Calculated properties

Lu$_2$ZnNi$_2$ (space group Immm, #71) by MACE-MPA-0 (machine-learned potential) => atomic volume 18 Å3/atom
Cd$_4$Sb$_2$S (space group I4/mmm, #139) by r2SCAN+D3(BJ)-ATM+SOC => atomic volume 27 Å3/atom
Rb$_2$Ag$_2$HfSe$_4$ (space group C222, #21) by DFT-PBEsol => atomic volume 29 Å3/atom
Ti$_2$Pd$_2$GaSb (space group Fdd2, #43) by DFT-r2SCAN => atomic volume 19 Å3/atom
MgYRh$_2$Si$_2$ (space group P$\bar{3}$m1, #164) by DFT-HSE06 => atomic volume 17 Å3/atom
C3S8 (space group P-1) by PET-OMat-S+D3(BJ) (machine-learned potential) => atomic volume 20 Å3/atom; vs lab value: volume = 20.98 Å³/atom (diffraction)
CaZnO$_2$ (space group Pmmn, #59), (001) in-plane biaxial strain of +1.2% by rigid-ion Morse (force field) => atomic volume 12 Å3/atom
CoPdNi$_2$Si$_4$ (space group Pm, #6), (001) in-plane biaxial strain of +1.5% by DFT-PBEsol => atomic volume 13 Å3/atom